* 3R-MoS2 (R3m, rhombohedral), uniaxial [11-20] strain of +3%: BEEF-vdW (remark: without LO-TO splitting) highest zone-center phonon 447 cm⁻¹; vs observed: unstrained MoS2 (P63/mmc): highest zone-centre phonon = 470 cm⁻¹ (300 K, infrared reflectivity)
* BaMgO2 (P4/nmm, tetragonal): hybrid DFT (HSE06) calculated smallest direct gap 4.366 eV